## Ti2AlB6 (P6/mmm)
PBE results
volume: 9 Å³ per atom

## Sr2LuUO6 (P2_1/c)
r2SCAN+U results
remark: the magnetic order is undecided
largest atomic moment: 0.90 μB
magnetisation: 0.08 T
lead of parallel spins over the best other order: 0.0 meV per magnetic atom

## Sr2ZrSiO6 (Fm-3m)
r2SCAN results
magnetic moment: 0.0 μB per atom

## CsAgAlF6 (C2/c)
r2SCAN results
density: 4.52 g/cm³
energy above competing phases: -11 meV/atom
cohesive energy: 4.27 eV/atom

## CsHo3Te5 (Pnma)
HSE06 results
remark: 4f levels left out
calculated least direct gap: 1.36 eV

## Li3BSe3 (P6_3/m)
PBE results
formation energy: -0.9 eV per atom

## Cs2CaZr2F12 (R-3m)
r2SCAN results
magnetic moment: 0.0 μB per atom

## MnRu4Si3 (P4/mmm)
PBE results
largest atomic moment: 3.10 μB
lead of parallel spins over the best other order: -62.9 meV per magnetic atom

## thallous chloride (P6_3/mmc)
HSE06 results
calculated band gap: 3.0 eV
measured: TlCl (cubic, Pm-3m): band gap = 3.2 eV

## W7Co4B7Te2 (Cm)
r2SCAN+rVV10 results
volume: 12 Å³ per atom

## Cu2O2(SO4) (C2/c)
r2SCAN results
density: 3.61 g/cm³
cohesive energy: 3.85 eV/atom
states at Fermi level: 0.074 per eV per atom

## Eu2HF3 (Pn-3m)
r2SCAN results
formation energy: -3.2 eV per atom

## Cs3BaBr5 (C2/c)
HSE06 results
calculated band gap: 5.5 eV

## Zr6FeZn2 (P-62m)
PBE results
magnetic moment: 0.0 μB per atom

## matlockite-type BaClF (P4/nmm)
r2SCAN0 results
magnetic moment: 0.0 μB per atom

## PbYCl5 (C2/c)
r2SCAN+rVV10 results
density: 4.72 g/cm³
energy above competing phases: 18 meV/atom
cohesive energy: 4.15 eV/atom

## Ni2SnS4 (Cmmm), transition: Néel
r2SCAN fit to orders, mean field results
mean-field Néel temperature by the fit to orders: 1118 K

## CsRbTe (F-43m)
PBE results
calculated band gap: 1.8 eV

## tungsten(III) fluoride (R-3)
r2SCAN+U results
calculated band gap: 3.9 eV

## HfTi5Al3 (P-6m2)
r2SCAN results
formation energy: -0.3 eV per atom

## Ce2NpO6 (P-3m1)
r2SCAN results
remark: the magnetic order is undecided
magnetic moment: 0.3 μB per atom

## RhO(OH) (Pna21)
r2SCAN+D4 results
formation energy: -1.0 eV per atom

## Ba2TiO4 (I4/mmm)
r2SCAN results
volume: 15 Å³ per atom
measured: Ba2TiO4 (P21/c): volume = 17.61 Å³/atom (diffraction)

## ordered Cs0.2Li0.8F (C2/m)
PBE results
volume: 14 Å³ per atom